DFT results

Task: estimate the GGA-PBEsol result for In4Al2NSb5 (Pm).
Answer: volume per atom 28.9 Å³ per atom

Q: What does r²SCAN give for In2Ga3Al2N7 (R3m)?
A: The harmonic average of the effective mass of holes over crystal directions is 0.565 mₑ.

Q: What does SevenNet-l3i5 (machine-learned potential) give for ordered Pd4Se0.5S0.5 (P-4) (ε_[100] = -1.6%, uniaxial)?
A: The volume per atom is 15.7 Å³ per atom.

Task: estimate the r2SCAN+rVV10 result for HfWSe2Te2 (P3m1) (pressurized to 1.5 GPa).
Answer: electronic density of states near the Fermi level (within about 0.2 eV) 0.265 states/eV per atom

Task: estimate the HSE result for Ga6AlN2As5 (Cm).
Answer: calculated Eg (direct) 0.864 eV

Task: estimate the GGA-PBEsol result for Zr8CoNiGa2 (P422).
Answer: electronic density of states near the Fermi level (within about 0.4 eV) 1.268 states/eV per atom, elastic constant C11 174.0 GPa, elastic constant C12 104.4 GPa, elastic constant C13 91.80 GPa, elastic constant C33 150.4 GPa and elastic constant C44 14.67 GPa

Q: What does RPA@r2SCAN give for SeO2 (P42/mnm) (remark: doubtful: it includes the strain energy of another functional's geometry)?
A: The energy per atom referenced to the P1 structure is 532.0 meV atom⁻¹.

Q: What does GGA-PBEsol give for Hf3Pt (Pm-3n)?
A: The lowest zone-centre optic mode frequency (negative when imaginary) is 74.18 cm-1.

Task: estimate the AM05 result for LiBrF6 (R-3m) (remark: doubtful).
Answer: effective mass of electrons 2.19 mₑ

Task: estimate the DFT-LDA result for Cu4STe3 (P4mm).
Answer: electronic density of states near the Fermi level (within about 0.2 eV) 0.575 states/eV per atom

Q: What does GGA-PBE give for Y4Fe3Bi8 (P-4m2)?
A: The volume per atom is 26.2 Å³ per atom.

Task: estimate the HSE result for Hg3Zn3SSe5 (P3m1).
Answer: calculated electronic band gap 0.61 eV

Q: What does HSEsol give for Sn3HfS3Se5 (P3m1)?
A: The calculated Eg (direct) is 1.699 eV.

Q: What does HSE give for BaCaCdP2 (Cmc21)?
A: The effective mass of electrons is 0.36 mₑ.

Task: estimate the r2SCAN+D3(BJ) result for Si2HCl5 (P21/c).
Answer: harmonic average of the effective mass of holes over crystal directions 2.904 mₑ

Task: estimate the r²SCAN result for triclinic CuWO4 (+3% [001] uniaxial strain, lateral dimensions fixed).
Answer: electronic density of states near the Fermi level (within about 0.4 eV) 0.350 states/eV per atom, E(ε) − E(0) 4.211 meV atom⁻¹ and axial stress under uniaxial loading (tensile positive) 4.316 GPa

Q: What does r2SCAN+D3(BJ) give for C7H10O5 (P1) (pressurized to 1 GPa)?
A: The lattice parameter a is 4.929 Å, the lattice parameter b is 5.308 Å, the c-axis lattice parameter is 7.029 Å, the density is 1.679 g cm⁻³, the mean nearest-neighbor separation is 1.116 Å and the shortest bond length from C to its first coordination sphere is 1.089 Å.

Task: estimate the HSE result for PbSnZn2Se4 (R3m).
Answer: electronic density of states near the Fermi level (within about 0.2 eV) 0.039 states/eV per atom

Task: estimate the MACE-MPA-0 (machine-learned potential) result for Be2Hg3SSe4 (R3m).
Answer: lowest zone-centre optic mode frequency (negative when imaginary) 14.68 cm-1

Q: What does GGA-PBEsol give for K3SeO4F (I4/mcm) ([100], [001] shear strain component = +0.75%) (remark: doubtful)?
A: The harmonic average of the effective mass of holes over crystal directions is 2.942 mₑ.

In experiments on unstrained LuBi (Fm-3m), the band gap is 0 eV (metallic, no gap).
Q: What does rev-vdW-DF2 give for NaCl-type LuBi (-1.5% [001] uniaxial strain, lateral dimensions fixed)?
A: The calculated electronic band gap is 0.00 eV.

Task: estimate the PET-MAD-S 1.6 (machine-learned potential) result for NaLa2TlSe3S (C2/m) (50% unlike-species pairs, C2/m ordering).
Answer: ΔEf -1.87 eV/atom

Task: estimate the EAM (force field) result for Fe2Pd3Ni3 (Pmmm) (remark: without LO-TO splitting).
Answer: highest optical phonon frequency at Γ 258 cm-1

Task: estimate the vdW-DF-cx+SOC result for PuS (Pm-3m).
Answer: electronic density of states near the Fermi level (within about 0.2 eV) 1.720 states/eV per atom, maximum local spin moment 5.146 μ_B and highest atom-resolved orbital moment mL in absolute value 2.111 μ_B

Task: estimate the GGA-PBEsol result for Sr2Pt3LiSb4 (P-4m2) (remark: without LO-TO splitting).
Answer: highest optical phonon frequency at Γ 367 cm-1

Task: estimate the MS2 result for Sr2OTe (P4/nmm) (pressurized to 6 GPa).
Answer: threshold energy for strong absorption (10 per micrometer) 3.252 eV, spectral reflectance at 589 nm 18.34 %, optical constant n at 589 nm 2.498, extinction coefficient k at 589 nm 0.004, optical constant n at 193 nm 2.075 and extinction coefficient k at 193 nm 1.759

Task: estimate the PET-MAD-S 1.6 (machine-learned potential) result for WMo11 (Immm).
Answer: volume per atom 15.8 Å³ per atom

Q: What does PET-OMat-S (machine-learned potential) give for Sc4RuFe (I422) (pressurized to 4 GPa)?
A: The K0 is 98 GPa.

Q: What does r2SCAN+rVV10 give for PtNi8 (I4/mmm) (ferromagnetic)?
A: The volume per atom is 11.0 Å³ per atom.

Q: What does optB88-vdW give for ordered WSTe0.75Se0.25 (Cm) (ε_[010] = -2.4%, uniaxial)?
A: The calculated electronic band gap is 0.00 eV.

Q: What does HSE give for SrCrF6 (R-3m) (remark: doubtful: the run may have ended in a false, metastable or unconverged electronic or spin state)?
A: The calculated electronic band gap is 0.00 eV.

Task: estimate the HSE result for Zn3Se2Te (I-4m2).
Answer: calculated Eg (direct) 2.022 eV and median optical transition energy 6.157 eV